Simulation summary

When Ti2Ir3CuSi4 (No. 115) is calculated with HSE06, the incompressibility is 192 GPa. When LiHfRhPb (No. 216) is calculated with DD-RSH-CAM, the calculated bandgap energy is 1.38 eV. We ran PET-OMAD-S (machine-learned potential) on SrCu (No. 221) and found that its incompressibility is 32 GPa. When ScRh2CoB (P4/mmm) is calculated with mBEEF, the D(E) averaged from about 0.2 eV below to about 0.2 eV above EF is 0.246 states/eV per atom, the spin polarisation of the electronic states near the Fermi level is -82.78 % and the maximum atom-resolved spin moment is 1.140 μ_B. We ran r²SCAN on CuTiNS (No. 166) (at 8 GPa) and found that its volume per atom is 12.2 Å³/atom. We ran PET-MAD-S 1.6 (machine-learned potential) on Ga3Al4P6Sb (R3m) and found that its volume per atom is 21.5 Å³/atom. We ran SevenNet-l3i5 (machine-learned potential) on Ti2PtPdGa2 (P-6m2) and found that its modulus of rigidity (Hill average) is 26.53 GPa, its isotropic Young's modulus in the Voigt–Reuss–Hill (VRH) scheme is 75.37 GPa, its elastic modulus C11 is 217.7 GPa, its elastic modulus C12 is 169.7 GPa, its elastic modulus C13 is 118.6 GPa and its elastic modulus C33 is 192.8 GPa. We ran LDA on Mg2ScN (No. 166) (remark: without LO-TO splitting) and found that its highest optical phonon frequency at Γ is 516 1/cm. When PdPtAgZn (No. 139) is calculated with r²SCAN, the volume per atom is 15.1 Å³/atom. When ordered In0.8Al0.2P0.8Sb0.2 (No. 44) is calculated with PBEsol, the volume per atom is 25.9 Å³/atom. We ran LDA on selenious anhydride (No. 26) and found that its harmonic mean of the directional hole effective masses is 2.100 m_0. We ran LDA on MgTiNi4 (No. 216) and found that its D(E) averaged from about 0.2 eV below to about 0.2 eV above EF is 0.671 states/eV per atom. When BaCu3O4 (Cmmm) is calculated with PBEsol, the volume per atom is 14.7 Å³/atom. In experiments on it, the volume is 14.97 Å³/atom (diffraction). We ran GW (G₀W₀@HSE06) on AgCdPS4 (I-4) and found that its calculated Eg^dir is 4.061 eV. We ran r²SCAN on YAg2Sb (P63/mmc) and found that its mass density is 7.877 g/cm³, its ⟨dNN⟩ is 2.864 Å, its cell length a is 4.692 Å, its lattice constant c is 9.428 Å and its mean Ag-site bond distance (CN = 11) is 3.079 Å. When HfNiAl (No. 189) (-1.2% uniaxial strain along [1-100]) is calculated with r²SCAN (remark: doubtful), the elastic strain energy is 1.003 meV atom⁻¹. We ran MACE-MPA-0 (machine-learned potential) on Al7N5As2 (R3m) and found that its formation energy per atom is -0.96 eV per atom. When TiNi2Ga (P4/mmm) (-1.6% biaxial strain in the (001) plane) is calculated with PBEsol, the volume per atom is 12.5 Å³/atom. Experimentally, unstrained TiNi2Ga (Fm-3m) has a volume of 12.71 Å³/atom (diffraction). We ran r²SCAN on CoPt2Ni9 (No. 123) and found that its volume per atom is 11.5 Å³/atom. When ordered Ba0.5Sr0.5HfO3 (No. 123) is calculated with vdW-DF-cx, the electron effective mass is 0.46 m_0. We ran HSE06 on Mo2NiPt (Pmm2) (at 4 GPa) and found that its D(E) averaged from about 0.2 eV below to about 0.2 eV above EF is 0.506 states/eV per atom and its average band velocity magnitude at EF is 5.038 10⁵ m/s. When titanium monoboride (No. 62) (+2.4% biaxial strain in the (010) plane, other dimensions held) is calculated with rVV10, the D(E) averaged from about 0.2 eV below to about 0.2 eV above EF is 0.549 states/eV per atom, the elastic strain energy is 18.80 meV atom⁻¹ and the average in-plane stress (σxx + σyy)/2 (tensile > 0) is 11.08 GPa. When ordered In0.5Ga1.5Al2NSb3 (No. 8) is calculated with r²SCAN, the calculated bandgap energy is 0.00 eV. We ran PBEsol on Nb2N (I41/amd) and found that its formation energy per atom is -1.00 eV per atom. In the lab, Nb2N (Co2N type) shows a formation enthalpy of -59.4 kcal/mol (298 K). We ran rev-vdW-DF2 on NOClF4 (No. 108) and found that its volume per atom is 14.1 Å³/atom. When Pt7Ni2 (No. 162) (spins alternating (0001) planes) is calculated with r²SCAN (remark: doubtful: it includes the strain energy of another functional's geometry), the E − E(FM start) is -13.77 meV per Ni atom. When Zr3Pd2Si3 (Cmcm) is calculated with r²SCAN, the mass density is 7.020 g/cm³, the ⟨dNN⟩ is 2.543 Å, the cell length a is 3.930 Å, the unit-cell parameter b is 10.44 Å, the lattice constant c is 13.17 Å and the mean Pd-site bond distance (CN = 4) is 2.459 Å. When FeN3O3Br (No. 186) (at 2 GPa) is calculated with HSE06+D3, the volume per atom is 16.0 Å³/atom. We ran r²SCAN on In2PbS5 (P1) (on the lattice of In2SnS5) and found that its electron effective mass is 0.35 m_0. We ran vdW-DF3-opt1 on Ag2CuAl3 (P4/mmm) and found that its volume per atom is 15.3 Å³/atom. We ran PBEsol on MgPt2 (No. 62) and found that its volume per atom is 15.2 Å³/atom. When Hf4MnRh3 (No. 123) (+0.8% uniaxial strain along [110]) is calculated with PBEsol, the volume per atom is 16.4 Å³/atom.